In2AlP3 (No. 164) by r2SCAN → length of lattice vector a 3.782 angstrom, c-axis length 9.282 angstrom, crystal density 5.048 g/cc, average distance from each atom to its closest neighbor 2.641 angstrom, shortest center-to-vertex distance in the Al coordination polyhedron 2.567 angstrom, longest Al–neighbour distance in the first coordination sphere 2.567 angstrom
CaAuLi (No. 44), external pressure of 1.5 GPa by r2SCAN → length of lattice vector a 4.454 angstrom, lattice parameter b 7.418 angstrom, c-axis length 7.691 angstrom, crystal density 6.378 g/cc, average distance from each atom to its closest neighbor 2.775 angstrom, shortest center-to-vertex distance in the Li coordination polyhedron 2.596 angstrom
4H-Ge (P63/mmc), +2.4% biaxial strain in the (11-20) plane by r2SCAN → length of lattice vector a 4.068 angstrom, c-axis length 13.46 angstrom, crystal density 5.085 g/cc, average distance from each atom to its closest neighbor 2.475 angstrom, shortest center-to-vertex distance in the Ge coordination polyhedron 2.475 angstrom, longest Ge–neighbour distance in the first coordination sphere 2.522 angstrom; vs experiment: unstrained Ge (4-layer polytype, P63/mmc): a = 3.99, c = 13.107 Å (powder X-ray diffraction refinement); unstrained Ge (fcc, Fd-3m): density = 5.32 g/cm³ (293 K)
Ge4S2SeTe (Cm), at 1.5 GPa by PBEsol → length of lattice vector a 6.904 angstrom, lattice parameter b 3.889 angstrom, c-axis length 12.83 angstrom, crystal density 5.513 g/cc, average distance from each atom to its closest neighbor 2.580 angstrom, shortest center-to-vertex distance in the S coordination polyhedron 2.500 angstrom